{"formula": "CaCu2O4", "sg": "I41/a", "xc": "phonons at Γ and the response to a field (r²SCAN+U+rVV10)", "static dielectric constant used in AMSET": 11.3, "effective polar optical phonon energy [meV]": 50}
{"formula": "hexagonal Zn₄InGaO₇(10-10) slab", "sg": "P6₃/mmc, #194", "xc": "r2SCAN", "E_surf [J/m^2]": 1.12}
{"formula": "wurtsalt ZnZrN₂", "xc": "r²SCANh", "static dielectric constant": 34.5}
{"formula": "BaCu2S2", "sg": "I41/amd", "lab value": "BaCu2S2 (I4/mmm): thermal conductivity 0.86 W/(m K) (polycrystal, 295 K, laser flash)", "xc": "HSE06", "a-axis lattice thermal conductivity at 300 K (BTE, HSE06) [W/m·K]": 2.12, "lattice thermal conductivity κb at 300 K from HSE06 BTE calculations [W/m·K]": 2.12, "HSE06 κph(300 K) along the crystallographic c axis from the Peierls–Boltzmann equation [W/m·K]": 1.44, "thermal-conductivity-weighted median phonon mean free path at 300 K from HSE06 BTE calculations [nm]": 11.6, "mean phonon thermal conductivity κph at 300 K for isotopically pure material (Boltzmann transport, HSE06) [W/m·K]": 1.90, "fraction of the scattering of heat-carrying phonons arising from four-phonon (4ph) processes in an HSE06 Boltzmann transport calculation at 300 K [%]": 14.8}